| Compound | Space group | System | measured | Method | Remark | Result |
|---|---|---|---|---|---|---|
| C10H6Cl2AuI4N2 | #2 | - | - | r2SCAN+D3(BJ) | - | ρ 3.463 g/cm³; mean nearest-neighbour distance 1.465 angstrom; a-axis length 6.717 angstrom; lattice parameter b 8.589 angstrom; unit-cell edge length c 8.860 angstrom; average distance from the Au site to its 2 nearest neighbors 2.103 angstrom |
| tetragonal zirconia | - | sheared by +2.25% between the [001] and [110] axes | - | HSE | - | effective mass of electrons 0.79 m_e |
| sodium lithium rhodium hydride (Na2LiRhH6) | #164 | - | - | GGA-PBEsol | - | directionally averaged hole effective mass (harmonic mean) 1.400 m_e |
| C4H4As8 | P21/c | at 16 GPa | - | r²SCAN | - | a-axis length 9.538 angstrom; lattice parameter b 5.494 angstrom; unit-cell edge length c 10.94 angstrom; ρ 5.298 g/cm³; mean nearest-neighbour distance 1.601 angstrom; shortest H–neighbor distance in the first coordination shell 1.079 angstrom |
| In2B3N5 | #119 | P = 4 GPa | - | HSE | doubtful | directionally averaged hole effective mass (harmonic mean) 0.621 m_e |
| orthorhombic germanium selenide | - | P = 2 GPa | GeSe (Pnma) at ambient pressure: smallest direct gap 1.15 eV (single crystal, room-temperature absorption) | LDA | doubtful: the gap is so narrow that the bands may be crossed or inverted | theoretical lowest direct bandgap 0.571 eV |
| lead metasilicate (PbSiO3) | #221 | - | - | r²SCAN | - | effective mass of electrons 0.31 m_e |
| YGaCO | #186 | - | - | SevenNet-l3i5 (machine-learned potential) | without LO-TO splitting | ω_max(Γ) 549 cm-1 |
| CsAlAsH | P3m1 | +2.4% biaxial strain in the (0001) plane | - | LDA | - | effective mass of electrons 0.17 m_e |
| Sr2Ca4SeTe5 | #12 | uniaxial strain ε = -2% along [010] | - | GGA-PBEsol | doubtful | effective mass of electrons 0.34 m_e |
| TaMo3Rh2Co2 intermetallic | #42 | - | - | GGA-PBEsol | - | V/N 13.7 Å³/atom |
| AgCu2In5 intermetallic | #8 | - | - | PET-OMat-S (machine-learned potential) | - | V/N 21.5 Å³/atom |
| Sn3SSeTe | #8 | - | - | GGA-PBEsol | - | ρ 6.124 g/cm³; mean nearest-neighbour distance 2.915 angstrom; a-axis length 7.355 angstrom; lattice parameter b 4.248 angstrom; unit-cell edge length c 10.32 angstrom; β angle of the conventional unit cell 90.05 ° |
| Cu2Ga2SeTe3 | #42 | - | - | HSE | - | theoretical energy band gap 0.56 eV |
| MoPO5 | #15 | P = 6 GPa | MoPO5 (Cc) at ambient pressure: volume 12.23 Å³/atom (300 K, diffraction) | r²SCAN | - | V/N 11.3 Å³/atom |
| Ag5Zn3 intermetallic | #10 | - | - | r2SCAN+rVV10 | - | V/N 15.7 Å³/atom |
| In3Se2S | Immm | - | - | MACE-MPA-0 (machine-learned potential) | without LO-TO splitting | ω_max(Γ) 133 cm-1 |
| barium zirconium titanium oxide (Ba3ZrTi2O9) | #25 | +2% isotropic strain within the (010) plane | - | r²SCAN | - | longest O–X distance (X = first-shell neighbor) 2.151 angstrom; lattice strain Δd/d0 of the (010) planes -1.244 % |
| lanthanum yttrium hafnium oxide (LaY3Hf4O14) | #166 | -1.5% isotropic strain within the (0001) plane | - | TPSSh | - | theoretical lowest direct bandgap 4.600 eV |
| LaCuIn intermetallic | #194 | keeping the LaZnIn lattice | - | r²SCAN | - | mean nearest-neighbour distance 2.965 angstrom; average distance from the Cu site to its 10 nearest neighbors 3.248 angstrom |
| Ti5In3 intermetallic | #65 | - | - | GGA-PBEsol | - | bulk modulus 111 GPa |
| Sn6H18F2N2Pd | #12 | P = 6 GPa | - | r2SCAN+SOC | - | theoretical energy band gap 1.56 eV |
| V4CuAgGa2 intermetallic | #6 | - | - | vdW-DF2 | - | D(E) averaged from about 0.2 eV below to about 0.2 eV above EF 0.687 states/eV per atom |
| WTi2S2Se4 | P3m1 | - | - | SOGGA | doubtful: it includes the strain energy of another functional's geometry | E_f -0.91 eV per atom |